Calculated properties

formula & symmetry & case & method & remark & result & measured \\
\hline
Cu$_{16}$Mg$_6$Si$_7$ & Fm-3m & - & r2SCAN meta-GGA & - & theoretical density 5.81 g cm⁻³; energy above the lowest-energy combination of other phases -13 meV atom⁻¹; cohesive energy of the solid 3.82 eV/atom; N(E$_F$) 0.19 per eV per atom & density = 5.57 g/cm³ (Th6Mn23 type) \\
Cu$_2$HgIn$_2$S$_5$ & Cm & H interstitial & the study of a defect (r²SCAN, against HSE06's band edges) & - & defect formation energy E$_f$ (E$_F$ at midgap, most favorable chemical potentials) 1.07 eV & - \\
FeGa2S4 & I-4 & - & r2SCAN meta-GGA & - & theoretical density 3.62 g cm⁻³; energy above the lowest-energy combination of other phases 9 meV atom⁻¹; cohesive energy of the solid 3.91 eV/atom & - \\
OPb & Im-3 & (321) facet & r2SCAN meta-GGA & - & surface formation energy 0.28 J/m² & - \\
BeCNRe & P6$_3$mc & - & r2SCAN meta-GGA & - & calculated smallest valence-to-conduction band separation at the same k-point 1.12 eV & - \\
CoCuNi$_2$Te$_8$ & P-3m1 & - & r²SCAN+rVV10 & - & formation energy -0.16 eV/atom & - \\
Zr3Ti2Si3 & P63/mcm & (0001) surface & r2SCAN meta-GGA & - & work function Φ 3.47 eV & - \\
CdH$_2$Rb$_2$Te$_2$Zn & Pmc2$_1$ & neutral Zn vacancy & r²SCAN+rVV10 & - & change in net spin moment caused by a single vacancy 0.00 μB & - \\
Al$_3$OsTa$_2$ & P6$_3$/mmc & - & r2SCAN meta-GGA & - & majority-minus-minority spin polarisation of the current 0.00 %; min. plasma freq. over all directions 3.44 eV; largest principal plasma frequency 3.58 eV; product of bulk resistivity and electron mean free path 15.1 10⁻¹⁶ Ω m²; best-axis resistivity scaling figure of merit ρ$_0$ × λ 15.1 10⁻¹⁶ Ω m²; resistivity × electron MFP, worst axis 15.2 10⁻¹⁶ Ω m² & - \\
zinc-blende SZn & - & - & HSE06+D3 & - & total magnetic moment per atom 0.00 Bohr magnetons per atom & - \\
SiTeS & I212121 & (011) surface & r²SCAN+rVV10 & - & surface formation energy 0.58 J/m² & - \\
Bi$_2$F$_4$S & Cm & - & r²SCAN+D4 & - & theoretical density 7.20 g cm⁻³; energy above the lowest-energy combination of other phases 106 meV atom⁻¹ & - \\
BiMoO$_5$Tl & P-1 & - & DFT (PBEsol) & - & theoretical density 6.69 g cm⁻³; energy above the lowest-energy combination of other phases 41 meV atom⁻¹ & - \\
As$_4$Sc$_5$Se & Immm & - & r2SCAN meta-GGA & - & total magnetic moment per atom 0.00 Bohr magnetons per atom & - \\
SnGe2O6 & P42/mnm & - & r²SCAN+U & - & total magnetic moment per atom 0.00 Bohr magnetons per atom & - \\
Mg$_{21}$N$_{30}$Ta$_{10}$ & Cm & - & DFT (PBEsol) & - & V/N 10.4 Å3/atom & - \\
As$_2$Ba$_2$F$_2$MgZn & P-4m2 & - & HSE06 hybrid DFT & - & calculated smallest valence-to-conduction band separation at the same k-point 1.96 eV & - \\
As$_3$Cu$_2$ScZr & R3m & - & r2SCAN meta-GGA & - & total magnetic moment per atom 0.00 Bohr magnetons per atom & - \\
MnN & P4/mmm & - & r2SCAN meta-GGA & - & fraction of the Wulff shape covered by the predominant {hkl} family 70 % & - \\
Cu$_5$NaS$_3$ & P6$_3$22 & - & r2SCAN meta-GGA & - & theoretical density 5.01 g cm⁻³; energy above the lowest-energy combination of other phases -15 meV atom⁻¹; cohesive energy of the solid 3.71 eV/atom; N(E$_F$) 0.06 per eV per atom & - \\
FeSi & Pm-3m & (110) facet, NSP calculation & DFT (PBEsol) & - & surface formation energy 1.99 J/m² & - \\
YNi11Si & C2/m & - & r2SCAN meta-GGA & - & degree of elongation of the equilibrium particle shape 1.02; Wulff shape flatness 1.02; fraction of the Wulff shape covered by the predominant {hkl} family 16 %; weighted surface energy γ̄ (Wulff shape) 2.14 J/m²; ΔE$_f$ (5 nm particle) -0.043 eV/atom; Wulff shape sphericity Ψ 0.97 & - \\
AgCd$_2$S$_2$Se$_2$Tl & Fmm2 & (113) facet & r2SCAN meta-GGA & - & surface formation energy 0.40 J/m² & - \\
AlCs$_2$GaTe$_4$ & C2/c & - & r²SCAN+rVV10 & - & calculated energy band gap 1.93 eV & - \\
Sm18Si4As17 & R-3m & - & r2SCAN meta-GGA & - & V/N 25.4 Å3/atom & - \\
AsCaNi & Pnma & (101) facet & r2SCAN meta-GGA & on (101), N next to Ca, H to Ca and Ni & DFT-r2SCAN reaction barrier for NH$_3$ dissociation from the adsorbed molecular precursor 0.68 eV; r2SCAN transition-state energy for NH$_3$ dissociation -0.09 eV & - \\
Ac$_2$BaGeSe$_2$ & P6$_3$/mmc & - & r²SCAN+rVV10 & - & V/N 34.6 Å3/atom & - \\
HgBe3Te4 & P-43m & - & r²SCAN+rVV10 & - & bulk modulus B$_0$ 56 GPa & - \\
Al$_3$Mo$_7$N$_{12}$ & P312 & - & r2SCAN meta-GGA & - & G-modulus 177 GPa; Young's modulus (Y) 439 GPa & - \\
BaGd7Sc8O15F & Cm & (010) surface & r2SCAN meta-GGA & - & IP 2.34 eV & - \\
Ba2YNbO6 & Fm-3m & - & G0W0 with spin-orbit coupling & - & calculated energy band gap 4.92 eV & band gap = 3.8 eV (powder, diffuse reflectance) \\
FeGa & P4/mmm & - & r2SCAN meta-GGA & - & bulk modulus B$_0$ 142 GPa & - \\